formula & space group & case & theory & remark & result & measured \\
\hline
B1 zirconium(III) nitride & - & - & DFT (PBEsol) & - & bulk modulus 271 GPa & bulk modulus = 216 GPa (single crystal, from measured single-crystal elastic constants) \\
cubic SnTe (stannous telluride) & Fm$\bar{3}$m, #225 & cell parameters taken from GeTe & DFT (PBEsol) & doubtful & density of states within about 0.2 eV of the Fermi level 0.116 states/eV per atom & - \\
tetragonal BrClZr & P4/nmm, #129 & - & WC & - & density of states within about 0.2 eV of the Fermi level 1.516 states/eV per atom & - \\
SnSO5 & Pnma & - & DFT (PBE) & - & volume 15.6 Å³/atom & - \\
hexagonal MoB$_2$ (molybdenum diboride) & P6$_3$/mmc, #194 & - & SevenNet-0 (machine-learned potential) & - & lowest optical phonon at the zone centre (negative if imaginary) 74.49 cm⁻¹ & - \\
trigonal SeTeTi & P3m1, #156 & - & DFT-LDA & - & density of states within about 0.2 eV of the Fermi level 0.418 states/eV per atom; mean Fermi velocity 3.570 10⁵ m/s & - \\
trigonal C$_2$SiTi & P3m1, #156 & +1% (0001) biaxial strain & DFT (PBE) & - & energy relative to the unstrained cell 2.161 meV/atom; mean in-plane stress, positive in tension 2.969 GPa & - \\
SnGeO2 & Cmc21 & at 1.5 GPa & optB88-vdW & - & volume 16.2 Å³/atom & - \\
tetragonal HfO$_6$Pb$_2$Sn & P4mm, #99 & - & DFT (PBEsol) & - & hole mass (harmonic mean over directions) 0.922 m_e & - \\
CaZrO2I2 & P4mm & at 1 GPa & PBE+D3(BJ) & - & mean electron mass 0.77 m_e & - \\
hexagonal Li$_3$As (trilithium arsenide) & P6$_3$/mmc, #194 & cell parameters taken from Li$_3$Sb & DFT (PBE) & - & bulk modulus 15 GPa & - \\
rhombohedral Bi$_2$GeSnTe$_5$ & R3m, #160 & -1.2% (0001) biaxial strain & rev-vdW-DF2 & - & computed band gap 0.00 eV & - \\
hexagonal AsTe & P6$_3$/mmc, #194 & atoms initially in the NiAs-type arrangement & DFT (PBEsol) & - & energy of formation 0.17 eV/atom & - \\
chalcopyrite zinc silicon diarsenide & - & cell parameters taken from ZnGeAs$_2$ & DFT (PBEsol) & - & elastic Debye temperature 357.9 K & unstrained ZnSiAs2 (chalcopyrite, I-42d): Debye temperature = 346.6 K (calorimetric, extrapolated to 0 K, heat capacity) \\
In2Ge2O7 & Fd-3m & +3.6% biaxial strain in the (001) plane & DFT (PBEsol) & - & computed band gap 0.66 eV & unstrained In2Ge2O7 (C2/m): band gap = 4.43 eV \\
GeS$_2$Se$_2$Sn & - & sheet, uniaxial strain of +2.4% parallel to the shortest primitive vector, no Poisson relaxation & PET-OMAD-S (machine-learned potential) & - & energy relative to the unstrained cell 4.280 meV/atom; uniaxial stress, positive in tension 1.475 N/m & - \\
tetragonal AlGa$_7$P$_8$ & P$\bar{4}$m2, #115 & - & DFT (PBEsol) & - & lowest optical phonon at the zone centre (negative if imaginary) 54.64 cm⁻¹; mean electronic relative permittivity 10.33 & - \\
monoclinic AsGa$_2$N & Cm, #8 & +0.5% (001) biaxial strain & vdW-DF-cx & - & volume 17.2 Å³/atom & - \\
monoclinic Al$_2$GaN$_2$P & P2$_1$, #4 & +1% uniaxial deformation along [100] & PET-OMAD-S (machine-learned potential) & - & energy relative to the unstrained cell 0.871 meV/atom; uniaxial stress, positive in tension 2.077 GPa & - \\
TiPtSe2Te2 & P-3m1 & - & rev-vdW-DF2 & - & lattice constant a 3.823 Å; lattice constant c 11.37 Å; density 7.570 g/cm³; mean distance to the nearest neighbour 2.650 Å; shortest distance from Te to its first shell of neighbours 2.670 Å; longest distance from Te to its first shell of neighbours 2.670 Å & - \\
monoclinic Al$_2$AsGa$_2$N$_2$P & P2, #3 & +1% (001) biaxial strain & DFT (PBE) & - & volume 16.2 Å³/atom & - \\
orthorhombic Si$_8$Ti$_5$Zr$_3$ & Pmm2, #25 & 2 GPa & DFT-LDA & - & density of states within about 0.4 eV of the Fermi level 0.592 states/eV per atom & - \\
trigonal Cd$_2$S$_3$SeZn$_2$ & P3m1, #156 & - & PBEsol0 & - & computed smallest direct gap 2.391 eV & - \\
GaBNP & P3m1 & - & DFT-LDA & - & computed smallest direct gap 0.445 eV & - \\
Sr2ZrTiO6 & I4/m & +0.75% biaxial strain in the (001) plane & DFT (PBE) & - & computed smallest direct gap 2.581 eV & - \\
cubic AlCoMnTa & F$\bar{4}$3m, #216 & - & DFT (PBEsol) & - & energy of formation -0.40 eV/atom & - \\
monoclinic CN$_2$Nb$_2$Ta & Cm, #8 & - & DFT (PBE) & - & computed band gap 0.00 eV & - \\
Ca4P2O & I4/mmm & +2.25% biaxial strain in the (110) plane & rev-vdW-DF2 & - & computed band gap 1.34 eV & - \\
cubic NbTa & Pm$\bar{3}$m, #221 & 4 GPa & DFT (PBE) & - & elastic constant C44 51.98 GPa; Poisson's ratio (Hill average) 0.374; longitudinal speed of sound in a polycrystal 4.631 km/s; transverse speed of sound in a polycrystal 2.079 km/s; elastic Debye temperature 267.3 K & NbTa (alloy, Im-3m) at ambient pressure: Debye temperature = 260 K (calorimetric, low-temperature specific heat) \\
monoclinic Ge$_5$N$_8$Sn & Pm, #6 & - & PET-OMat-S (machine-learned potential) & - & bulk modulus 145 GPa & - \\
trigonal BInN$_2$ & P3m1, #156 & cell parameters taken from GaBN$_2$ & WC & - & mean electron mass 0.30 m_e & - \\
hexagonal MoSe$_4$W & P$\bar{6}$m2, #187 & +0.75% (0001) biaxial strain & PBE+D3(BJ) & - & computed band gap 0.77 eV & Mo0.5W0.5Se2 (monolayer, P63/mmc): optical gap = 1.65 eV (monolayer, 12 K, photoluminescence) \\